DFT results

AlCo3Pt2 in P2/m by PBEsol → lowest Γ-point phonon frequency excluding acoustic modes (imaginary reported as negative) 70.59 cm-1
AgNiSc2 in P4/mmm, no. 123 by r2SCAN → ρλ perpendicular to the c-axis 8.965 10⁻¹⁶ Ω m², ρλ along the c-axis 8.491 10⁻¹⁶ Ω m²
Hf2OSi in P6_3/mmc, no. 194, (0001)-plane biaxial strain: +0.5% by PET-OMat-S (machine-learned potential) → strain energy E_s 0.591 meV/atom, mean in-plane stress (negative in compression) 1.268 GPa
CdHgTe2 in Pmm2, no. 25 by r2SCAN → density 6.669 g/cm^3, mean nearest-neighbour (NN) spacing 2.841 Å, lattice parameter along the a axis 4.646 Å, unit-cell parameter b 4.646 Å, length of lattice vector c 19.66 Å, average distance from the Hg site to its 4 nearest neighbors 2.846 Å
MnIr2Al3 in P4/mmm by HSE06 (remark: doubtful: it relaxed to a cell whose proportions differ from the given one's by over 8%) → net spin moment 0.55 μB per atom
Pd2AuIn in P4/mmm by HISS → density of states within about 0.2 eV of the Fermi energy 0.140 states/eV per atom, Hill-averaged shear modulus G_H 55.84 GPa, polycrystalline Young's modulus (Hill) 148.9 GPa, elastic constant C11 202.6 GPa, elastic constant C12 113.0 GPa, elastic constant C13 127.7 GPa
Ge2Si2Ti3V in Pm, no. 6, at the lattice parameters of ZrTi3Si2Ge2 by r2SCAN → mean nearest-neighbour (NN) spacing 2.557 Å, average distance from the V site to its 7 nearest neighbors 2.660 Å
α-AuTi3 by MACE-MPA-0 (machine-learned potential) (remark: without LO-TO splitting) → highest-frequency Γ mode without LO–TO splitting 161 cm-1
TaW4 in R-3m, no. 166, (11-20)-plane biaxial strain: +1% by HISS → density of states within about 0.2 eV of the Fermi energy 0.293 states/eV per atom, strain energy E_s 5.458 meV/atom, mean in-plane stress (negative in compression) 4.935 GPa
AgAlTe2 in I-42d, +0.8% biaxial strain in the (110) plane by PBEsol → calculated min. direct gap 1.069 eV; vs experiment: unstrained AgAlTe2 (I-42d): band gap 2.27 eV (300 K, room-temperature measurement quoted from Tell et al.)
BiO6SbSr2 in R-3, no. 148 by r2SCAN → static relative permittivity 29.7
beta-Si3N4 in P63/m, -1.5% uniaxial strain along [11-20] by HSE06 → calculated min. direct gap 5.987 eV; vs experiment: unstrained Si3N4 (cubic spinel, Fd-3m): band gap 4.8 eV (powder, soft X-ray absorption and emission spectroscopy)
W3IrPt2 in P4/mmm by PET-OMat-S (machine-learned potential) (remark: without LO-TO splitting) → highest-frequency Γ mode without LO–TO splitting 184 cm-1
PtTa in Pmma, no. 51 by optB88-vdW → atomic volume 16.5 Å3/atom
Al3As2InN2 in P3m1, no. 156, at a pressure of 5 GPa by r2SCAN (remark: without LO-TO splitting) → highest-frequency Γ mode without LO–TO splitting 719 cm-1
Pb3SnTe4 in C2/m, no. 12 by LDA → formation energy from the elements -0.34 eV per atom